DFT results

Crystal	Symmetry	Case	Theory	Remark	Volume [Å3/atom]	measured
nickel disilicide (NiSi2)	Fm-3m	-1.6% biaxial strain in the (110) plane	PET-OMAD-S (machine-learned potential)	-	13	unstrained NiSi2 (Fm-3m): volume = 13.17 Å³/atom (diffraction)
Mo2VHf	P2/m	-	PET-OMat-S (machine-learned potential)	-	16	-
NiPtGeSi	Pm	at 5 GPa	DFT (PBE)	-	14	-
Nb4C3N	Pm-3m	-	DFT (r2SCAN)	-	11	-
Al2O3	R3m	-1% biaxial strain in the (0001) plane	DFT (PBE)	-	9	unstrained Al2O3 (R-3c): volume = 8.49 Å³/atom (diffraction)
SnGeSi4	Cm	+0.8% uniaxial strain along [100]	GFN1-xTB (tight binding)	-	26	-
TaInS2	P63/mmc	-	PET-OMat-S (machine-learned potential)	-	21	-
CdMgLi2	Fm-3m	-	DFT (PBE)	-	19	-
PbBi	P4/mmm	-2% biaxial strain in the (110) plane	PET-OMAD-S (machine-learned potential)	-	30	-
TiHfCN	P4/mmm	-0.8% biaxial strain in the (100) plane	DFT (PBEsol)	-	11	-
HgSrBaAs2	P3m1	-	PET-MAD-S 1.6 (machine-learned potential)	-	31	-
Tl3TiF6	Fm-3m	-	DFT (PBE)	-	20	-
NiPdPtFe	Pmmm	-2.4% biaxial strain in the (001) plane	MACE-MPA-0 (machine-learned potential)	-	13	-
Ni2FeO3	P-3m1	+1.6% biaxial strain in the (10-10) plane	DFT (PBEsol)	not the ground state	9	-
Si2CGe	Pmn21	-1.5% biaxial strain in the (001) plane	PET-OMAD-S (machine-learned potential)	-	14	-
Bi2Mn2Ba	I4/mmm	+1.2% biaxial strain in the (100) plane	SevenNet-l3i5 (machine-learned potential)	-	30	-
Li2SrSi2	I4/mmm	-	DFT (r2SCAN)	-	21	-
fergusonite YNbO4	C2/c	-1.6% uniaxial strain along [100]	MACE-MPA-0+D3(BJ) (machine-learned potential)	-	13	unstrained YNbO4 (C2/c): volume = 12.36 Å³/atom (diffraction)
Mg2CdHg3O6	R3	-1% biaxial strain in the (0001) plane	DFT (PBEsol)	-	15	-
tin carbide (SnC)	P63mc	-	CHGNet 0.3.0 (machine-learned potential)	-	16	-
SnZn2Li6Pt6Ge	Fmm2	-	DFT (PBE)	-	15	-
K5AgS3	P-62m	-	DFT (PBEsol)	-	32	-
cobalt (Co)	Cmcm	-	DFT (PBEsol)	-	11	Co (Fm-3m): volume = 11.13 Å³/atom (diffraction)
ZrSn3S8	R-3m	+1.5% biaxial strain in the (0001) plane	PET-OMAD-S+D3(BJ) (machine-learned potential)	-	22	-